| compound | symmetry | case | lab value | functional | result |
|---|---|---|---|---|---|
| LiHSe | Cc | +1.6% uniaxial strain along [001] | - | HSE06 | computed direct band gap 3.875 eV; E_strain 0.379 meV/atom; longitudinal stress in uniaxial tension (+) or compression (−) 0.412 GPa |
| GaAl2As2Sb | I-4m2 | +0.75% uniaxial strain along [100] | - | WC | computed direct band gap 0.828 eV |
| orthorhombic ordered ZnS0.25Te0.75 | Amm2 | - | - | GW (G0W0 from r2SCAN) | computed direct band gap 1.589 eV |
| tetragonal SrHfO3 | I4/mcm | - | SrHfO3 (Pnma): band gap = 6.1 eV (film, spectroscopic ellipsometry) | HSE06 | computed direct band gap 5.785 eV |
| tetragonal ordered Mg0.5Zn0.5Te | P-4m2 | -1.5% biaxial strain parallel to (001) | - | TASK | computed direct band gap 3.215 eV |
| rhombohedral CaGa2P2O7 | R32 | - | - | PBEsol+D3(BJ) | computed direct band gap 3.489 eV |
| solid hydrogen peroxide (HO) | P41212 | +1.6% biaxial strain in the (110) plane | - | HSE06+D3 | computed direct band gap 7.305 eV; E_strain -0.055 meV/atom; ⟨σ∥⟩ (tension positive) 0.599 GPa |
| trigonal MgZn5Te6 | P3m1 | - | - | WC | computed direct band gap 1.148 eV |
| orthorhombic CsTe | Pbam | - | - | HSE06 | computed direct band gap 1.893 eV |
| anatase HfO2 | - | -1% [001] uniaxial strain | unstrained HfO2 (phase not stated): smallest direct gap = 5.9 eV | BEEF-vdW | computed direct band gap 4.707 eV |
| Y3Sc2GaN6 | P4/mmm | - | - | HSE06 | computed direct band gap 1.185 eV |
| β-Ga2O3 | C2/m | -2.4% axial strain along [100] at fixed cross-section | unstrained Ga2O3 (β, C2/m): smallest direct gap = 4.9 eV (ARPES) | HSE06 | computed direct band gap 4.320 eV |
| Ba2Ca2SiGeSe8 | Pm | - | - | LDA | computed direct band gap 1.632 eV |
| hexagonal FrLuO2 | P6_3/mmc | - | - | HSE06 | computed direct band gap 4.234 eV |
| rhombohedral Pb2SnCl6 | R-3m | - | - | HSE06 | computed direct band gap 3.752 eV |
| Cs3RbI4 | Cmmm | - | - | DD-r2SCANH | computed direct band gap 6.505 eV |